Calculated properties

compound; symmetry; case; functional; result; experiment
MnP-type WP; -; uniaxial [100] strain of +1%; DFT-r2SCAN; "lattice constant a 5.795 Å; lattice constant b 3.261 Å; lattice constant c 6.184 Å; density 12.21 g/cm³; mean distance to the nearest neighbour 2.467 Å; shortest distance from P to its first shell of neighbours 2.467 Å"; "WP (Pnma): a = 5.717, b = 3.238, c = 6.219 Å (diffraction, on the paper's own axes); unstrained WP (Pnma): density = 12.365 g/cm³ (X-ray)"
CuAgBa2Te2F2; P-4m2, no. 115; pressurized to 3 GPa; DFT-r2SCAN; "lattice constant a 4.454 Å; lattice constant c 9.191 Å; density 6.734 g/cm³; mean distance to the nearest neighbour 2.697 Å; shortest distance from Cu to its first shell of neighbours 2.761 Å; longest distance from Cu to its first shell of neighbours 2.761 Å"; -
ScZrZn2; P4/mmm; -; DFT-r2SCAN; "lattice constant a 3.288 Å; lattice constant c 6.795 Å; density 6.034 g/cm³; mean distance to the nearest neighbour 2.866 Å"; -
ZnMg2O3; I4/mmm, no. 139; uniaxial [110] strain of -1.2%; DFT-r2SCAN; "lattice constant a 2.977 Å; lattice constant c 12.70 Å; density 4.780 g/cm³; mean distance to the nearest neighbour 2.089 Å; shortest distance from Zn to its first shell of neighbours 2.088 Å; longest distance from Zn to its first shell of neighbours 2.140 Å"; -
TlPbCsCl6; P312, no. 149; (11-20)-plane biaxial strain: -1%; DFT-r2SCAN; "lattice constant a 7.224 Å; lattice constant c 7.452 Å; density 3.692 g/cm³; mean distance to the nearest neighbour 2.744 Å; shortest distance from Pb to its first shell of neighbours 2.886 Å; longest distance from Pb to its first shell of neighbours 2.911 Å"; -
Ga3B2As5; Imm2, no. 44; -; DFT-r2SCAN; "lattice constant a 3.729 Å; lattice constant b 18.65 Å; lattice constant c 5.394 Å; density 5.359 g/cm³; mean distance to the nearest neighbour 2.206 Å"; -
TiTaMoAl; F-43m; -; DFT-r2SCAN; "lattice constant a 6.391 Å; density 8.951 g/cm³; mean distance to the nearest neighbour 2.767 Å"; -
ZnSiO3 ilmenite; -; -; DFT-r2SCAN; "lattice constant a 4.754 Å; lattice constant c 13.79 Å; density 5.222 g/cm³; mean distance to the nearest neighbour 1.813 Å"; a = 4.746, c = 13.757 Å (ilmenite), density = 5.253 g/cm³ (ilmenite, X-ray density, powder X-ray diffraction)
AuAg2Pd6Mg3; C2/m, no. 12; (001)-plane biaxial strain: +0.8%; DFT-r2SCAN; "lattice constant a 9.514 Å; lattice constant b 5.891 Å; lattice constant c 6.879 Å; density 9.735 g/cm³; mean distance to the nearest neighbour 2.763 Å; shortest distance from Ag to its first shell of neighbours 2.756 Å"; -
AuNiTaTi; P4mm, no. 99; -; DFT-r2SCAN; "lattice constant a 3.191 Å; lattice constant c 6.058 Å; density 13.04 g/cm³; mean distance to the nearest neighbour 2.647 Å"; -
Cu2Ni; P-3m1, no. 164; -; DFT-r2SCAN; "lattice constant a 2.494 Å; lattice constant c 6.138 Å; density 9.331 g/cm³; mean distance to the nearest neighbour 2.488 Å; mean distance from Ni to its 12 nearest neighbours 2.491 Å"; -
CuZrGe2; P4/nmm, no. 129; -; DFT-r2SCAN; "lattice constant a 3.789 Å; lattice constant c 9.191 Å; density 7.553 g/cm³; mean distance to the nearest neighbour 2.601 Å"; -